TiGeO4 [I41/a]
functional: MACE-MPA-0 (machine-learned potential)
average volume per atom: 9.7 Å³ per atom

MgZnSc4Se8 [F-43m]
functional: rev-vdW-DF2
average volume per atom: 24.6 Å³ per atom

2H-tungsten ditelluride [P63/mmc]
functional: rev-vdW-DF2
average volume per atom: 25.5 Å³ per atom

CaMg3Nb2N6 [P1]
functional: optB88-vdW
average volume per atom: 13.4 Å³ per atom

Sc2RuBi [P4/mmm]
functional: r²SCAN
average volume per atom: 21.2 Å³ per atom

ReB2-type ruthenium diboride
functional: r²SCAN
average volume per atom: 8.9 Å³ per atom
experiment: RuB2 (Pmmn): volume 8.97 Å³/atom (diffraction)

InGa3PSb3 [P1]
functional: r²SCAN
average volume per atom: 28.1 Å³ per atom

LuYO4 [Cm]
functional: r2SCAN+D3(BJ)-ATM
average volume per atom: 12.4 Å³ per atom

Sc6Ru3Ir2 [Immm]
functional: r2SCAN+SOC
average volume per atom: 17.7 Å³ per atom

In3Ga3N3PAs2 [P1]
functional: r²SCAN
average volume per atom: 18.6 Å³ per atom

CsKNiCl5 [Imm2]
functional: GGA-PBEsol
average volume per atom: 29.2 Å³ per atom

WSiGe [Cmmm]
functional: GGA-PBEsol
average volume per atom: 14.2 Å³ per atom

In6GaAs3Sb4 [Cm]
functional: PET-MAD-S 1.6+D3(BJ) (machine-learned potential)
average volume per atom: 30.6 Å³ per atom

Cu8SiGe [P4/m]
functional: r2SCAN-L
average volume per atom: 12.2 Å³ per atom

Ag3Au3Sn4Sb4 [P-1]
functional: r²SCAN
average volume per atom: 24.5 Å³ per atom

CaCd2TeO6 [R3]
functional: r²SCAN
average volume per atom: 13.1 Å³ per atom

CsK2Br3 [Immm]
functional: HSE
average volume per atom: 41.4 Å³ per atom

Y2Sc2CSb2 [I4/mmm]
functional: PET-MAD-S 1.6 (machine-learned potential)
average volume per atom: 22.6 Å³ per atom

Mg3ZnBi2Sb2N8 [P1]
functional: MACE-MPA-0+D3(BJ) (machine-learned potential)
remark: doubtful: it relaxed to a cell whose proportions differ from the given one's by over 8%
average volume per atom: 14.9 Å³ per atom

Sc12Ir2TeSe3 [P-6]
functional: GGA-PBEsol
average volume per atom: 19.9 Å³ per atom

TiCoPt2Al2 [Pm]
functional: GGA-PBEsol
average volume per atom: 13.8 Å³ per atom

Ag2GeTe3 [Cmc21]
functional: GGA-PBEsol
average volume per atom: 30.3 Å³ per atom

AlB2SbAs2 [Cm]
functional: DFT-LDA
average volume per atom: 17.1 Å³ per atom

BaMnFeAs2 [I-4m2]
functional: r²SCAN
average volume per atom: 22.3 Å³ per atom

cubic CaZrF6 [Fm-3m]
functional: HSE
average volume per atom: 19.5 Å³ per atom

ScMnS2 [P4/mmm]
functional: GGA-PBEsol
average volume per atom: 16.6 Å³ per atom

K2SiAs2 [Ibam]
functional: vdW-DF3-opt1
average volume per atom: 28.6 Å³ per atom

CoRuPt2Ni6Al6 [Imm2]
functional: r²SCAN
average volume per atom: 12.2 Å³ per atom

RuCoNi [I4mm]
functional: GGA-PBEsol
average volume per atom: 11.4 Å³ per atom

MgCd3Te4 [P-43m]
functional: HSE
average volume per atom: 34.9 Å³ per atom

pyrochlore In2Ir2O7
functional: r2SCAN-L
average volume per atom: 11.6 Å³ per atom

Pd2SiGeSe6 [Cm]
functional: vdW-DF-cx
average volume per atom: 24.1 Å³ per atom